DFT results

orthorhombic Y2GeO5 (Cmc2_1, no. 36), +1% (001) biaxial strain by r2SCAN => unit cell dimension a 15.01 Å, b-axis lattice constant 5.526 Å, cell length c 5.241 Å, mass density 5.050 g/cm³, ⟨dNN⟩ 1.966 Å, shortest Y–neighbor distance in the first coordination shell 2.185 Å; vs expt.: unstrained Y2GeO5 (phase not stated): density = 4.83 g/cm³
Ta6NiPt (Pm-3) by r2SCAN => unit cell dimension a 5.117 Å, mass density 16.60 g/cm³, ⟨dNN⟩ 2.625 Å
orthorhombic CoCuAl2 (Imm2, no. 44) by PBEsol => unit cell dimension a 3.356 Å, b-axis lattice constant 3.654 Å, cell length c 7.923 Å, mass density 6.030 g/cm³, ⟨dNN⟩ 2.481 Å
trigonal Hf3Pt2SSe9 (P3m1, no. 156) by r2SCAN+rVV10 => unit cell dimension a 3.718 Å, cell length c 29.57 Å, mass density 7.826 g/cm³, ⟨dNN⟩ 2.588 Å, shortest Hf–neighbor distance in the first coordination shell 2.550 Å, longest Hf bond length in the first coordination shell 2.675 Å
triclinic PdAlTe4 (P-1, no. 2) by PBEsol => unit cell dimension a 4.054 Å, b-axis lattice constant 6.637 Å, cell length c 6.733 Å, mass density 7.119 g/cm³, ⟨dNN⟩ 2.704 Å, average distance d_avg from Al to the 6 nearest atoms 2.765 Å
α-Ca by r2SCAN => unit cell dimension a 5.575 Å, mass density 1.537 g/cm³, ⟨dNN⟩ 3.942 Å, shortest Ca nearest-neighbor distance 3.942 Å; vs expt.: a = 5.58 Å, density = 1.52 g/cm³ (initial density of shock samples)
Sc2InAlN4 (Pm), -1% uniaxial strain along [010] by r2SCAN => unit cell dimension a 5.264 Å, b-axis lattice constant 3.397 Å, cell length c 6.019 Å, mass density 4.439 g/cm³, ⟨dNN⟩ 1.998 Å, shortest N–neighbor distance in the first coordination shell 1.885 Å
hexagonal Sb2Te (P-3m1, no. 164) by r2SCAN+D3(BJ) => unit cell dimension a 4.307 Å, cell length c 17.77 Å, mass density 6.478 g/cm³, ⟨dNN⟩ 2.981 Å, shortest Te–neighbor distance in the first coordination shell 3.004 Å, longest Te bond length in the first coordination shell 3.165 Å; vs expt.: a = 4.274, c = 17.652 Å (trigonal)
orthorhombic ordered Sn0.2Si0.8C (Imm2, no. 44) by r2SCAN => unit cell dimension a 3.166 Å, b-axis lattice constant 15.91 Å, cell length c 4.490 Å, mass density 4.275 g/cm³, ⟨dNN⟩ 1.904 Å
Nb8Ni3Ru (C2/m) by r2SCAN => unit cell dimension a 8.471 Å, b-axis lattice constant 7.276 Å, cell length c 6.497 Å, mass density 8.962 g/cm³, ⟨dNN⟩ 2.615 Å, conventional-cell β 109.2 degrees
perovskite YRuO3, +1.6% (010) biaxial strain by PBEsol => unit cell dimension a 5.911 Å, b-axis lattice constant 7.382 Å, cell length c 5.200 Å, mass density 6.965 g/cm³, ⟨dNN⟩ 2.079 Å, shortest Ru–neighbor distance in the first coordination shell 2.003 Å; vs expt.: YRuO3 (Pnma): a = 5.825, b = 7.554, c = 5.209 Å (300 K, synchrotron X-ray powder refinement, on the paper's own axes)
AuNi5 (Cmmm) by PBEsol => unit cell dimension a 3.590 Å, b-axis lattice constant 10.72 Å, cell length c 3.591 Å, mass density 11.79 g/cm³, ⟨dNN⟩ 2.463 Å, average distance d_avg from Au to the 12 nearest atoms 2.571 Å